Simulation summary

LiTm4MnO8 [Cmmm, no. 65] by PBE+U => V/N 11.4 Å³/atom
Ba2ZrPbO6 [P4/mmm, no. 123], uniaxial [110] strain of +2% by vdW-DF2 => V/N 17.0 Å³/atom
rubidium hexachloroplumbate (Rb2PbCl6) [Fm-3m, no. 225] by PBEsol => V/N 29.4 Å³/atom [measured: volume 29.63 Å³/atom (diffraction)]
Sc2BiSbSe4Te2, nanosheet, -1% in-plane biaxial strain by PBEsol (remark: doubtful) => valence band maximum below the vacuum level 4.50 eV
CsPbF2I [Pmmm] by HSE06@PBE => calculated bandgap energy 3.78 eV
CdSiO3 [C2/m] by HSE06@PBE => calculated bandgap energy 3.50 eV [measured: CdSiO3 (P21/c): band gap 5.1 eV (powder, 10 K, synchrotron UV-VUV luminescence excitation edge)]
Ti3Se4 [C2/m, no. 12], +4.5% [001]/[010] shear strain by vdW-DF-cx => net magnetization 0.13 Bohr magnetons per atom
B33 ZrNi [Cmcm, no. 63], at 5 gigapascals by PBEsol => lattice parameter along the a axis 3.223 Å, b-axis length 9.762 Å, length of lattice vector c 3.982 Å, density ρ 7.948 g/cc, average nearest-neighbor distance 2.594 Å, distance from nickel to the closest atom in its first coordination shell 2.567 Å [measured: ZrNi (orthorhombic Cmcm): a = 3.262, b = 9.972, c = 4.103 Å (300 K, powder XRD, on the paper's own axes)]
Li4AgBr5 [I4/mmm], at 0.5 GPa by PBE => lattice parameter along the a axis 3.953 Å, length of lattice vector c 27.94 Å, density ρ 4.071 g/cc, average nearest-neighbor distance 2.718 Å, distance from bromine to the closest atom in its first coordination shell 2.696 Å, largest Br–ligand distance in the first coordination shell 2.944 Å
Hg2AsCl [P3m1, no. 156], keeping the Cd2AsCl lattice by PBE => density of states within about 0.2 eV of the Fermi energy 0.178 states/eV per atom
Ag3Sb [Pm-3m, no. 221], at 20 gigapascals by LDA => V/N 15.9 Å³/atom [measured: Ag3Sb (Pmm2) at ambient pressure: volume 18.69 Å³/atom (diffraction)]
Hf2MoN3 [P-3m1, no. 164] by r2SCAN => lattice parameter along the a axis 3.198 Å, length of lattice vector c 7.507 Å, density ρ 12.36 g/cc, average nearest-neighbor distance 2.205 Å, distance from nitrogen to the closest atom in its first coordination shell 2.178 Å, largest N–ligand distance in the first coordination shell 2.283 Å